[HSE06] Cs2OsO4F2 (Imm2): calculated band-gap energy = 3.65 eV
[r2SCAN] Sc2FeSi2 (C2/m): average volume per atom = 16.5 Å³/atom
[r²SCAN+rVV10] Ba2CdO3 (Cmcm): net magnetic moment μ = 0.00 μB per atom
[r2SCAN] Li2LuScO4 (P21/m): formation energy from the elements = -3.19 eV atom⁻¹
[r2SCAN] Li3Be2V2F13 (P312) (remark: the magnetic order is undecided): net magnetic moment μ = 0.20 μB per atom
[r²SCAN+U] Cr2O5 (dichromium pentoxide) (C2/c): largest atom-resolved magnetic moment = 1.74 μB, net magnetization = 0.00 T, modulus of the electron spin polarization P(E_F) = 0.0 %, FM stabilisation energy against the most favourable competing order = -5 meV per magnetic atom
[r²SCAN+rVV10] CsSb2O3Br (Fmm2): net magnetic moment μ = 0.00 μB per atom
[r2SCAN] W3Ni3SiP2 (P-62m): mass density = 12.29 g cm⁻³, formation energy with respect to competing phases = 70 meV per atom, cohesive energy per atom = 5.82 eV atom⁻¹, density of states at the Fermi level = 0.28 per eV per atom
[PBE] Li5Ge2 (R-3m): mass density = 2.85 g cm⁻³, formation energy with respect to competing phases = 0 meV per atom, cohesive energy per atom = 2.58 eV atom⁻¹, density of states at the Fermi level = 0.15 per eV per atom
[r²SCAN+U] CuMnO3 (P-1): mass density = 5.71 g cm⁻³, formation energy with respect to competing phases = 7 meV per atom
[r²SCAN+U] K4NiPd3F12 (Im-3m): formation energy from the elements = -2.26 eV atom⁻¹
[r²SCAN+rVV10] Eu(OH)Br (R3m): calculated direct gap E_g^dir = 0.79 eV
[r2SCAN] CsBe2GeAs3 (Ama2): net magnetic moment μ = 0.00 μB per atom
[r²SCAN+rVV10] half-Heusler HfPtPb: bulk modulus B_0 = 145 GPa
[PBE] P (phosphorus) (Pm-3m): average volume per atom = 14.7 Å³/atom [measured: P (Cmce): volume 19.03 Å³/atom (293 K, diffraction)]
[r2SCAN] Gd3Al2 (P42/mnm): largest atom-resolved magnetic moment = 7.75 μB, net magnetization = 2.17 T, modulus of the electron spin polarization P(E_F) = 29 % [measured: Gd3Al2 (phase not stated): saturation moment per atom 4.29 μB (polycrystal)]
[r2SCAN] ScTiRh2Ge2 (Pnma): formation energy from the elements = -0.91 eV atom⁻¹
[PBE] Cs2Hg3Sn2 (P-43m): mass density = 5.95 g cm⁻³, formation energy with respect to competing phases = 107 meV per atom, cohesive energy per atom = 1.34 eV atom⁻¹, density of states at the Fermi level = 0.18 per eV per atom
[r2SCAN] Ta3Cr3SiP2 (P-62m): formation energy from the elements = -0.59 eV atom⁻¹
[r2SCAN] VCrH2 (C2/m): net magnetic moment μ = 0.00 μB per atom
[r2SCAN] Os2TiGe (Fm-3m): formation energy from the elements = -0.43 eV atom⁻¹
[r2SCAN] TiNb2MoC4 (P3m1): bulk modulus B_0 = 311 GPa
[r²SCAN+rVV10] Ba3Tb2O5Cl2 (I4/mmm): formation energy from the elements = -3.38 eV atom⁻¹
[r²SCAN+U] SrBiMnFeO6 (R3): average volume per atom = 11.7 Å³/atom